DFT results

[DFT (PBE)] WAs in I41md: density of electronic states g(E) within roughly 0.2 eV on either side of the Fermi level = 0.674 states/eV per atom, ⟨vF⟩ = 3.839 10⁵ m/s
[PET-OMat-S (machine-learned potential)] trigonal ZnSnSSe in #156: V/N = 29 Å³ per atom
[DFT (r2SCAN)] LaPbAlTiO6 in F-43m: heat of formation = -3.1 eV/atom
[DFT (PBEsol)] AuCu3-type Sn3Th in #221, biaxially strained by -1% in the (001) plane: V/N = 26 Å³ per atom; vs experiment: unstrained Sn3Th (Pm-3m): volume = 26.31 Å³/atom (diffraction)
[DFT (PBEsol)] cubic PbHfSr2O6 in #225: bulk modulus B = 150 GPa
[PBE+D3(BJ)] monoclinic Ga3TeSe2 in #8, biaxially strained by -3.6% in the (001) plane: direction-averaged hole mass mh (harmonic mean) = 0.145 m_e, ΔE vs. the undeformed cell = 16.77 meV/atom, average of the two in-plane principal stresses (tension taken as positive) = -2.945 GPa
[optB88-vdW] trigonal SnPBr in #156: theoretical energy gap = 0.5 eV
[rev-vdW-DF2] Pt3Se4Te2 in P3m1, +2% biaxial strain in the (0001) plane, other dimensions held: average nearest-neighbour interatomic distance = 2.620 Å, shortest center-to-vertex distance in the Te coordination polyhedron = 2.672 Å, longest center-to-vertex distance in the Te coordination polyhedron = 2.678 Å
[revPBE] cubic BiNbK2O6 in #225: heat of formation = -1.6 eV/atom
[r2SCAN+rVV10] monoclinic MnSb2S4 in #12, biaxially strained by +1.5% in the (001) plane: highest spin moment of any atom = 4.402 Bohr magnetons, ΔE vs. the undeformed cell = 2.669 meV/atom, average of the two in-plane principal stresses (tension taken as positive) = 1.235 GPa
[DFT (PBE)] monoclinic Ni2PtCoSi4 in #6, biaxially strained by -2% in the (010) plane: V/N = 13 Å³ per atom
[LAK] trigonal SnMoTe4 in #156: density of electronic states g(E) within roughly 0.2 eV on either side of the Fermi level = 0.569 states/eV per atom
[PBE+D3] WZ indium arsenide (remark: without LO-TO splitting): highest Γ-point phonon frequency = 208 cm-1; vs experiment: InAs (P63mc): highest zone-centre phonon = 217.2 cm⁻¹ (nanostructure, 78 K, Raman scattering)
[PBE0@PBE] rhombohedral ordered ZnSn0.5Si0.5O3 in #146, biaxially strained by -1.2% in the (0001) plane: theoretical energy gap = 5.2 eV
[DFT (PBEsol)] trigonal AlGaNP in #156: lowest optical-branch frequency at the BZ center (negative for an imaginary mode) = 109.4 cm-1
[PW91] hcp cadmium in #194: density of electronic states g(E) within roughly 0.2 eV on either side of the Fermi level = 0.343 states/eV per atom, direction-averaged ωp = 8.291 eV, Drude plasma frequency for light polarized in the basal plane = 8.136 eV, Drude plasma energy ħω_p along the c axis = 8.593 eV, ρ × λ (directional average) = 10.01 10⁻¹⁶ Ω m², ρλ perpendicular to the c-axis = 10.01 10⁻¹⁶ Ω m²
[DFT (PBEsol)] zinc oxide (ZnO), uniaxially strained by -0.5% along [11-20]: lowest optical-branch frequency at the BZ center (negative for an imaginary mode) = 93.98 cm-1
[DFT (r2SCAN)] Lu2InGaSe6 in P-3m1, on the lattice of Sc2InGaSe6: average nearest-neighbour interatomic distance = 2.674 Å, average Lu-site bond length (5 nearest neighbors) = 2.621 Å
[DFT (PBE)] PtAu in Pm-3m: density of electronic states g(E) within roughly 0.2 eV on either side of the Fermi level = 0.704 states/eV per atom, ⟨vF⟩ = 4.570 10⁵ m/s
[DFT (r2SCAN)] orthorhombic Ti2WNbO8 in #71, uniaxially strained by +3% along [100]: longest center-to-vertex distance in the Ti coordination polyhedron = 2.001 Å, ⟨ε⊥⟩ = -0.955 %
[DFT (PBE)] orthorhombic In2CuAgSe4 in #42: V/N = 27 Å³ per atom
[DFT (PBEsol)] monoclinic Bi4PO4Cl in #12: theoretical energy gap = 0.2 eV
[revPBE+D3(BJ)] TlBi in Pm-3m, at 0.5 GPa: density of electronic states g(E) within roughly 0.2 eV on either side of the Fermi level = 0.547 states/eV per atom, ⟨vF⟩ = 11.62 10⁵ m/s
[DFT-LDA] hexagonal Cu4C2N3F3 in #189 (remark: doubtful): density of electronic states g(E) within roughly 0.4 eV on either side of the Fermi level = 0.503 states/eV per atom